{"formula": "Na2Be3S4", "sg": "P-6m2", "case": "-1.2% biaxial strain in the (0001) plane", "xc": "GGA-PBE", "volume [Å³/atom]": 19.9}
{"formula": "potassium tetrafluoropalladate(II) (K2PdF4)", "sg": "I4/mmm, No. 139", "case": "-2% biaxial strain in the (001) plane", "xc": "GGA-PBE", "volume [Å³/atom]": 17.5}
{"formula": "molybdenum (Mo)", "sg": "Im-3m, No. 229", "case": "at 20 GPa", "xc": "MEAM (force field)", "volume [Å³/atom]": 14.6, "expt.": "Mo (Im-3m) at ambient pressure: volume 15.59 Å³/atom (diffraction)"}
{"formula": "Hg2Zn3SeTe4", "sg": "Imm2", "case": "+1.5% biaxial strain in the (001) plane", "xc": "GGA-PBE", "volume [Å³/atom]": 31.8}
{"formula": "Hf2CN", "sg": "R-3m", "case": "+0.75% uniaxial strain along [0001]", "xc": "SevenNet-l3i5 (machine-learned potential)", "volume [Å³/atom]": 12.2}
{"formula": "Na2PbGeO4", "sg": "P-3m1, No. 164", "case": "at 4 GPa", "xc": "GGA-PBE", "volume [Å³/atom]": 16.2}
{"formula": "intermetallic Au3Ag", "sg": "Pmmn, No. 59", "xc": "r²SCAN", "volume [Å³/atom]": 17.5}
{"formula": "ZrTiSiGe", "sg": "Pmm2, No. 25", "case": "+1.5% uniaxial strain along [100]", "xc": "PET-OMat-S (machine-learned potential)", "volume [Å³/atom]": 17.3}
{"formula": "ZrMoWTiO8", "sg": "Pm, No. 6", "xc": "AM05", "volume [Å³/atom]": 11.5}
{"formula": "GST124 (GeSb2Te4)", "sg": "I-4m2, No. 119", "xc": "GGA-PBE", "volume [Å³/atom]": 32.4}
{"formula": "intermetallic Ag4CuAl5", "sg": "P-6m2, No. 187", "case": "at 4.5 GPa", "xc": "GGA-PBEsol", "volume [Å³/atom]": 15.1}
{"formula": "RbOs2O6", "sg": "Fd-3m", "xc": "GGA-PBEsol", "volume [Å³/atom]": 14.4, "expt.": "volume 14.37 Å³/atom (300 K, diffraction)"}
{"formula": "NbPt2Se6 (niobium platinum selenide)", "sg": "P-3m1, No. 164", "xc": "rev-vdW-DF2", "volume [Å³/atom]": 21.6}
{"formula": "InGaAlP3 (indium gallium aluminum phosphide)", "sg": "Cm, No. 8", "case": "at 1 GPa", "xc": "MACE-MPA-0 (machine-learned potential)", "volume [Å³/atom]": 22.4}
{"formula": "Al2AsSb", "sg": "P-4m2, No. 115", "xc": "WC", "volume [Å³/atom]": 25.9}
{"formula": "InGe (indium germanide)", "sg": "F-43m, No. 216", "xc": "SevenNet-0 (machine-learned potential)", "volume [Å³/atom]": 30.3}
{"formula": "ZrNbCN", "sg": "P4/mmm, No. 123", "xc": "MS2", "volume [Å³/atom]": 11.8}
{"formula": "Cd2SeTe", "sg": "P3m1, No. 156", "xc": "GGA-PBE", "volume [Å³/atom]": 33.1}
{"formula": "Ge3Si3N8", "sg": "Cc, No. 9", "case": "+3% biaxial strain in the (010) plane", "xc": "GGA-PBE", "volume [Å³/atom]": 12.2}
{"formula": "TiNbSi4 (titanium niobium silicide)", "sg": "Amm2, No. 38", "case": "+1.5% uniaxial strain along [001]", "xc": "PET-OMat-S (machine-learned potential)", "volume [Å³/atom]": 14.9}
{"formula": "In3GaSe4", "sg": "I-42m", "xc": "GGA-PBEsol", "volume [Å³/atom]": 25.5}
{"formula": "Hf3Al3C5 (hafnium aluminum carbide)", "sg": "P63/mmc, No. 194", "case": "+0.5% biaxial strain in the (0001) plane", "xc": "PET-MAD-S 1.6 (machine-learned potential)", "volume [Å³/atom]": 12.0}
{"formula": "TaZrPt2Te8", "sg": "P2/m", "xc": "PET-MAD-S 1.6 (machine-learned potential)", "remark": "doubtful: it relaxed to a cell whose proportions differ from the given one's by over 8%", "volume [Å³/atom]": 29.2}
{"formula": "yttrium orthovanadate (YVO4)", "sg": "I41/amd, No. 141", "case": "+1.5% uniaxial strain along [110]", "xc": "GGA-PBEsol", "volume [Å³/atom]": 13.2, "expt.": "unstrained YVO4 (I41/amd): volume 13.28 Å³/atom (diffraction)"}
{"formula": "PbSiCSn", "sg": "P3m1, No. 156", "xc": "GGA-PBE", "volume [Å³/atom]": 22.6}
{"formula": "titanium monosilicide (TiSi)", "sg": "Cmmm, No. 65", "case": "-2.4% uniaxial strain along [001]", "xc": "GGA-PBEsol", "volume [Å³/atom]": 14.0}
{"formula": "zinc-blende aluminum antimonide", "xc": "GGA-PBE", "volume [Å³/atom]": 30.4, "expt.": "volume 28.86 Å³/atom (diffraction)"}
{"formula": "cubic double perovskite Ba2BiTaO6", "case": "+1% uniaxial strain along [111]", "xc": "GGA-PBEsol", "volume [Å³/atom]": 15.8}
{"formula": "Li4Mg2SiSn", "sg": "Cmm2, No. 35", "xc": "GGA-PBEsol", "volume [Å³/atom]": 17.3}
{"formula": "intermetallic CoCuAl5", "sg": "Cm, No. 8", "case": "+0.5% biaxial strain in the (010) plane", "xc": "GGA-PBEsol", "volume [Å³/atom]": 14.1}
{"formula": "intermetallic Ti6AgAu", "sg": "I4/mmm, No. 139", "xc": "r²SCAN", "remark": "doubtful", "volume [Å³/atom]": 17.0}
{"formula": "TiMo2SnS8 (titanium molybdenum tin sulfide)", "sg": "C2/m, No. 12", "xc": "GGA-PBEsol", "volume [Å³/atom]": 19.5}